HSE06 gives Zn2Si2AsP3 (space group C2) a calculated minimum direct energy gap of 1.89 eV and a calculated fundamental gap including spin–orbit effects of 1.87 eV.

Measurements on Sc2O3 (Ia-3) find a band gap of 5.7 eV. HSE06 predicts that Sc₂O₃ (space group R3̄c) has a calculated minimum direct energy gap of 6.18 eV.

the RPA on formation and cohesion (on r²SCAN's orbitals) gives MoScSi (space group Pnma) a ΔE_f^RPA of -0.62 eV per atom and a RPA cohesive energy of 5.53 eV per atom.

r2SCAN predicts that a (101)-oriented Al₂CoMn surface (space group I4/mmm) has a γ_surf of 1.86 J/m2.

HSE06 gives BaFe₂Se₄O₁₂ (space group P2/c) a net magnetic moment μ of 0.00 μB per atom.

r2SCAN gives the (001) surface of CsAg3Se2 (space group C2/m) a VBM depth below vacuum of 2.42 eV.

HSE06 predicts that Rb2WS4 (space group Pnma) has a calculated VBM–CBM gap of 2.76 eV.

Experimentally, Bi2GeTe4 (R-3m) has a volume of 29.61 Å³/atom (diffraction). r²SCAN+rVV10 gives Bi₂GeTe₄ (space group R3̄m) an average volume per atom of 32.5 Å3/atom.

r2SCAN gives Rh₃Cr₃S₈ (space group P1̄) a ΔH_f of -0.78 eV per atom.

r2SCAN gives Ag₃PO₄ (space group P3̄m1) a net magnetic moment μ of 0.00 μB per atom.

r²SCAN+U predicts that W₂VCrO₈ (space group Cmmm) has an average volume per atom of 10.8 Å3/atom.

AFQMC on cohesion (with the RPA's size correction) predicts that perovskite ZnKF₃ has an AFQMC cohesive energy of 3.81 eV per atom and a correlation fraction of the cohesive energy (E_coh^corr/E_coh) of 27 %.